DFT results

Formula & Symmetry & Case & Theory & Remark & Result & experiment \\
\hline
Al2In2N3As & Pm, No. 6 & - & HSE12s & - & D(E) averaged from about 0.4 eV below to about 0.4 eV above EF 0.086 states/eV per atom & - \\
AlB2-type niobium diboride & P6/mmm, No. 191 & - & HISS+SOC & - & D(E) averaged from about 0.4 eV below to about 0.4 eV above EF 0.285 states/eV per atom & - \\
MnIr3 & P4/mmm & +2.25% biaxial strain in the (110) plane & MS1 & not the ground state & D(E) averaged from about 0.4 eV below to about 0.4 eV above EF 0.977 states/eV per atom; maximum spin magnetic moment on a single atom 3.205 μ_B & - \\
W3Zn2CdIn6 & Fmmm & on the lattice of W3Zn2CdAl6 & DFT (PBEsol) & - & D(E) averaged from about 0.4 eV below to about 0.4 eV above EF 0.213 states/eV per atom & - \\
Co2LaSbAs & Fmm2, No. 42 & - & HSE12s & doubtful: it relaxed to a cell whose proportions differ from the given one's by over 8% & D(E) averaged from about 0.4 eV below to about 0.4 eV above EF 0.304 states/eV per atom; spin polarization around the Fermi energy 6.24 %; maximum spin magnetic moment on a single atom 2.019 μ_B; mixing energy relative to LaCo2As2 and LaCo2Sb2 in the I4/mmm structure 8.242 meV per atom & - \\
MoCuAl & P4/nmm & - & OFR2 & - & D(E) averaged from about 0.4 eV below to about 0.4 eV above EF 0.409 states/eV per atom & - \\
Hf2SiPTe2 & P-4m2, No. 115 & - & r2SCAN+D3(BJ) & - & D(E) averaged from about 0.4 eV below to about 0.4 eV above EF 0.216 states/eV per atom; Γ-point frequency of the computational cell's topmost phonon branch 383.1 1/cm & - \\
Al4Ga3InSr2Ba2 & I4mm, No. 107 & - & r2SCAN+D3(BJ)+SOC & - & D(E) averaged from about 0.4 eV below to about 0.4 eV above EF 0.291 states/eV per atom & - \\
HfTiNi4 & F-43m & - & WC & - & D(E) averaged from about 0.4 eV below to about 0.4 eV above EF 1.150 states/eV per atom & - \\
Ta2Ti2SeS & Imma, No. 74 & - & r2SCAN+D3(BJ) & - & D(E) averaged from about 0.4 eV below to about 0.4 eV above EF 0.518 states/eV per atom; Γ-point frequency of the computational cell's topmost phonon branch 345.0 1/cm; mixing energy relative to TiTaSe and TiTaS in the P4/nmm structure 5.544 meV per atom & - \\
Pd4Ru2Sc3Zr3 & I4/mmm, No. 139 & - & hybrid DFT (HSE06) & - & D(E) averaged from about 0.4 eV below to about 0.4 eV above EF 0.491 states/eV per atom & - \\
Mn2CaP2 & I4/mmm, No. 139 & - & DFT (LDA) & - & D(E) averaged from about 0.4 eV below to about 0.4 eV above EF 0.873 states/eV per atom; spin polarization around the Fermi energy -22.37 %; maximum spin magnetic moment on a single atom 0.826 μ_B & Mn2CaP2 (P-3m1): ordered moment = 4.2 μB (single crystal, for Mn, 6 K, single-crystal neutron diffraction) \\
Sr4NiPtCu2P4 & Imm2 & - & hybrid DFT (HSE06) & doubtful & D(E) averaged from about 0.4 eV below to about 0.4 eV above EF 0.193 states/eV per atom & - \\
Al2WMoV8 & I4/mmm, No. 139 & - & DFT (PBEsol) & - & D(E) averaged from about 0.4 eV below to about 0.4 eV above EF 0.960 states/eV per atom; GH 59.61 GPa; Young's modulus E in the Hill approximation 162.0 GPa; Γ-point frequency of the computational cell's topmost phonon branch 367.1 1/cm; mixing energy relative to V4MoAl and V4WAl in the P4/mmm structure 0.895 meV per atom; Poisson's ratio from the Hill-averaged bulk and shear moduli 0.359 & - \\
iron antimonate (FeSbO4) & Cmmm, No. 65 & - & DFT (PBEsol) & doubtful: it relaxed to a cell whose proportions differ from the given one's by over 8% & D(E) averaged from about 0.4 eV below to about 0.4 eV above EF 0.390 states/eV per atom; spin polarization around the Fermi energy -45.94 %; Γ-point frequency of the computational cell's topmost phonon branch 668.8 1/cm; maximum spin magnetic moment on a single atom 3.633 μ_B & - \\
Al2GaInSrBa & Imm2, No. 44 & - & DFT (r2SCAN) & - & D(E) averaged from about 0.4 eV below to about 0.4 eV above EF 0.286 states/eV per atom; Γ-point frequency of the computational cell's topmost phonon branch 258.2 1/cm; mixing energy relative to BaSrGa2Al2 and BaSrIn2Al2 in the P4mm structure 6.387 meV per atom & - \\
V3Zn6Al2Ga & C2/m & at 4 GPa & r2SCAN+D3(BJ) & - & D(E) averaged from about 0.4 eV below to about 0.4 eV above EF 0.313 states/eV per atom & - \\
lanthanum monoxide (LaO) & Fm-3m, No. 225 & - & DFT (LDA) & doubtful & D(E) averaged from about 0.4 eV below to about 0.4 eV above EF 0.396 states/eV per atom & - \\
TiMo3Si2 & Fmm2 & - & vdW-DF3-opt1 & - & D(E) averaged from about 0.4 eV below to about 0.4 eV above EF 0.825 states/eV per atom; mixing energy relative to Ti2Si and Mo2Si in the I4/mcm structure -36.42 meV per atom & - \\
Ta3ZrSi4Te4 & I4mm, No. 107 & (001) in-plane biaxial strain of +2.4%, no out-of-plane cell relaxation & r2SCAN+D3(BJ)-ATM+SOC & - & D(E) averaged from about 0.4 eV below to about 0.4 eV above EF 0.353 states/eV per atom; total energy per atom referenced to zero strain 17.27 meV per atom; average in-plane normal stress (+ tensile, − compressive) 5.013 GPa & - \\
Al7GaN4As4 & R3m, No. 160 & with the lattice vectors of GaAl7N4P4 & SOGGA11 & - & D(E) averaged from about 0.4 eV below to about 0.4 eV above EF 0.130 states/eV per atom & - \\
CuRh4 & I4/m, No. 87 & - & DFT (LDA) & - & D(E) averaged from about 0.4 eV below to about 0.4 eV above EF 1.311 states/eV per atom & - \\
Al2La2Se & C2/m, No. 12 & - & DFT (PBEsol) & - & D(E) averaged from about 0.4 eV below to about 0.4 eV above EF 0.427 states/eV per atom & - \\
Pd3MnO6 & Cmmm, No. 65 & - & DFT (PBEsol) & - & D(E) averaged from about 0.4 eV below to about 0.4 eV above EF 0.358 states/eV per atom; spin polarization around the Fermi energy -23.20 %; Γ-point frequency of the computational cell's topmost phonon branch 711.9 1/cm; maximum spin magnetic moment on a single atom 3.548 μ_B & - \\
Re3N & P-6m2, No. 187 & - & DFT (PBEsol) & - & D(E) averaged from about 0.4 eV below to about 0.4 eV above EF 0.428 states/eV per atom & - \\
Al8La3Sr & P3m1, No. 156 & - & hybrid DFT (HSE06) & - & D(E) averaged from about 0.4 eV below to about 0.4 eV above EF 0.507 states/eV per atom & - \\
Na2FeBr4 & Cmmm & - & WC & - & D(E) averaged from about 0.4 eV below to about 0.4 eV above EF 0.448 states/eV per atom; spin polarization around the Fermi energy -99.99 %; maximum spin magnetic moment on a single atom 3.385 μ_B & - \\
Ru2CaSrGe2 & P4mm, No. 99 & - & rev-vdW-DF2 & - & D(E) averaged from about 0.4 eV below to about 0.4 eV above EF 0.479 states/eV per atom & - \\
Ta6Zn2AlIn3 & I4mm & - & DFT (r2SCAN) & - & D(E) averaged from about 0.4 eV below to about 0.4 eV above EF 0.374 states/eV per atom & - \\
InVTiHfC & Pmmm, No. 47 & - & DFT (LDA) & - & D(E) averaged from about 0.4 eV below to about 0.4 eV above EF 0.768 states/eV per atom & - \\
Co2NbV & P4/mmm & - & hybrid DFT (HSE06) & - & D(E) averaged from about 0.4 eV below to about 0.4 eV above EF 0.844 states/eV per atom; Γ-point frequency of the computational cell's topmost phonon branch 309.3 1/cm; mixing energy relative to CoV and CoNb in the P4/mmm structure 14.53 meV per atom & - \\
InAl5As6 & P-31m, No. 162 & -3% axial strain along [1-100] at fixed cross-section & HSE03 & - & D(E) averaged from about 0.4 eV below to about 0.4 eV above EF 0.241 states/eV per atom; total energy per atom referenced to zero strain 7.675 meV per atom; applied uniaxial stress (σ > 0 for tension) -4.421 GPa & - \\